Calculated properties

[DFT-PBEsol] La-Pd-Ag compound La₄Pd₂Ag₅ (P2/m), (100)-oriented surface, 14.8 Å thin film: density of states within about 0.2 eV of the Fermi level = 0.798 states/eV per atom
[DFT-r2SCAN] TiV₅Sb₂ (titanium vanadium antimonide) (P-4m2), point defect Bi_Sb, 1/8 substitution: density of states within about 0.4 eV of the Fermi level = 0.993 states/eV per atom
[EV93] KAgCdS₂ (potassium silver cadmium sulfide) (P2/c): calculated widest gap near the Fermi level = 2.505 eV, calculated gap between filled and empty levels = 2.505 eV [experiment: KAgCdS2 (alloy, P-3m1): band gap 1.92 eV (diffuse reflectance)]
[DFT-r2SCAN] niggliite (PtSn), point defect Y_Pt, 1/16 substitution: lattice constant a = 4.164 Å, lattice constant c = 5.567 Å, mean distance from the doped site to its 8 nearest neighbours = 2.948 Å, change in volume per atom = 2.982 %